Simulation summary

Ti2N2Se [P63/mmc]
functional: DFT-LDA
cell volume per atom: 12 Å³ per atom

ordered In₀.₂₅Ga₀.₂₅Al₀.₅Sb [R3m]
functional: DFT (r2SCAN)
cell volume per atom: 31 Å³ per atom

CrB-type NbB [Cmcm], +3% biaxial strain in the (010) plane
functional: DFT (r2SCAN)
cell volume per atom: 12 Å³ per atom
lab value: unstrained NbB (Cmcm): volume 11.39 Å³/atom (diffraction)

WMo₂O₆ [C222]
functional: DFT (PBEsol)
cell volume per atom: 21 Å³ per atom

Ba₂TiPbO₆ [P4/mmm]
functional: DFT-LDA
cell volume per atom: 14 Å³ per atom

MgGeF₆ [P-31c]
functional: DFT (r2SCAN)
cell volume per atom: 11 Å³ per atom

C6H10O3 [P32], at 8 GPa
functional: SCAN+rVV10
cell volume per atom: 6 Å³ per atom
lab value: C6H10O3 (P32) at ambient pressure: volume 8.81 Å³/atom (180 K, diffraction)

In₅AlP₄Sb₂ [Cm], +0.5% uniaxial deformation along [010]
functional: optPBE-vdW
cell volume per atom: 29 Å³ per atom

Ag2In5 [C2/m]
functional: PET-OMat-S (machine-learned potential)
cell volume per atom: 24 Å³ per atom

ordered Ga₀.₅Al₁.₅BN₃ [P3m1], under 2.5 GPa pressure
functional: PET-OMat-S (machine-learned potential)
cell volume per atom: 9 Å³ per atom

Ge₆SSe₄Te [Cm]
functional: DFT (r2SCAN)
cell volume per atom: 24 Å³ per atom

CoRh₂Se₄ [C2/m]
functional: DFT (PBEsol)
cell volume per atom: 17 Å³ per atom

Mg₃TiRh₄ [P4/mmm], +3.6% uniaxial deformation along [001]
functional: DFT (PBEsol)
cell volume per atom: 15 Å³ per atom

HfTa₂VO₈ [C222], under 9 GPa pressure
functional: DFT (PBEsol)
cell volume per atom: 12 Å³ per atom

Pd7Si [Fm-3m]
functional: PET-OMat-S (machine-learned potential)
cell volume per atom: 15 Å³ per atom

In₄N₃P [Cm], +1.6% (001) biaxial strain
functional: N12
cell volume per atom: 18 Å³ per atom